First-principles data

We ran r2SCAN on Ca3MgAg2 (P4/mmm) and found that its unit cell dimension a is 3.671 angstrom, its c-axis lattice parameter is 12.08 angstrom, its D_calc is 3.676 g cm⁻³ and its mean nearest-neighbour distance is 3.230 angstrom. When In2B4P3Sb3 (P3m1, #156) is calculated with r2SCAN, the calculated band gap E_g is 0.0 eV. We ran WC on MoV5 (C2/m, #12) and found that its mean density of states in a window of roughly ±0.2 eV centred on E_F is 1.439 states/eV per atom. When Al3Rh (Pm-3m, #221) is calculated with r2SCAN, the atomic volume is 14 A^3/atom. When Ca4PAsI2 (P2/m, #10) is calculated with PET-MAD-S 1.6+D3(BJ) (machine-learned potential), the VRH shear modulus G is 22.24 GPa, the Young's modulus E in the Hill approximation is 55.06 GPa, the Poisson's ratio (Voigt–Reuss–Hill average) is 0.238, the polycrystalline longitudinal sound velocity is 4.219 km s⁻¹, the shear sound speed (polycrystalline) is 2.473 km s⁻¹ and the Debye temperature from elastic constants is 263.6 K. When CdZn3S4 (R3m) (at 3 GPa) is calculated with r2SCAN, the atomic volume is 20 A^3/atom. When wurtzite GaN (P63mc) (+4.5% shear strain between [0001] and [1-100]) is calculated with PBEsol, the strain energy E_s is 6.611 meV/atom and the stress in shear is 4.137 GPa. When La2Sr2O2S3 (C2/m, #12) is calculated with PBEsol, the calculated band gap E_g is 2.2 eV. We ran HSE06 on Ga3InN3As (Cm, #8) ((010)-plane biaxial strain: +3%, cell clamped out of plane) and found that its calculated band gap E_g is 0.0 eV. We ran B3LYP on MgB2GeN4 (I-42m, #121) and found that its calculated band gap E_g is 5.1 eV. When SnAu2Ba2As (P-6m2, #187) is calculated with rMS-RPBEl, the mean density of states in a window of roughly ±0.2 eV centred on E_F is 0.511 states/eV per atom. When Pd2ZrO6 (P-31m, #162) is calculated with r2SCAN (remark: doubtful), the average electron effective mass is 0.85 m_e. When ZrGeO4 (Cmmm) is calculated with PBEsol, the average electron effective mass is 0.37 m_e. In experiments on unstrained TlPF6 (Pa-3), the volume is 15.64 Å³/atom (diffraction). When thallous hexafluorophosphate (TlPF6) (R-3m, #166) (+1.6% equibiaxial strain in (0001)) is calculated with PBEsol (remark: doubtful: two programs disagree under PBEsol), the atomic volume is 15 A^3/atom. When ZnNbSc2 (P4/mmm, #123) (cell parameters taken from Sc2ZrZn) is calculated with PBEsol, the lowest zone-centre optic mode frequency (negative when imaginary) is 113.2 cm⁻¹. We ran PBE0 on stannite Ag2CdGeSe4 (I-42m) and found that its calculated band gap E_g is 1.5 eV.